We ran PET-OMat-S (machine-learned potential) on DyWO4 (Cmmm) and found that its volume is 13.6 Å³ per atom.
We ran PBEsol on VWGe2Si2 (P4mm) and found that its density of states within about 0.2 eV of the Fermi level is 0.336 states/eV per atom, its shear modulus (Hill average) is 150.6 GPa, its Young's modulus (Hill average) is 355.2 GPa, its elastic constant C11 is 312.0 GPa, its elastic constant C12 is 143.0 GPa and its elastic constant C13 is 91.62 GPa.
We ran PBEsol on Ba2MgIn3 (Cm) (-1.5% biaxial strain in the (001) plane) and found that its lowest optical phonon at the zone centre (negative if imaginary) is 57.66 cm⁻¹.
When WRuIrRh (Pmmm) (on the lattice of WRuIrCo) is calculated with PBEsol, the electron-phonon coupling constant λ is 0.245 and the electrons' mean free path at 300 K is 16.10 nm.
When TiIrCuGa (F-43m) is calculated with WC, the volume is 13.9 Å³ per atom.
We ran r2SCAN+SOC on ZrTiAg (P4/mmm) and found that its volume is 19.2 Å³ per atom.
When fcc copper (+1% uniaxial strain along [001]) is calculated with AM05, the volume is 11.3 Å³ per atom. In experiments on unstrained Cu (Fm-3m), the volume is 11.79 Å³/atom (293 K, diffraction).
When Mg5S2Te3 (I-4m2) is calculated with HSE06, the volume is 28.8 Å³ per atom.
When Ir4Sn3Pb5 (P-43m) is calculated with optB86b-vdW, the bulk modulus is 102 GPa.
When PdCu4Sb (F-43m) (at 12 GPa) is calculated with PBEsol, the density of states within about 0.2 eV of the Fermi level is 0.369 states/eV per atom.
When Ca2HfZrP4 (P2/m) is calculated with HSE06, the density of states within about 0.2 eV of the Fermi level is 0.067 states/eV per atom.
We ran PBEsol on chalcopyrite magnesium silicon arsenide and found that its lowest optical phonon at the zone centre (negative if imaginary) is 71.01 cm⁻¹.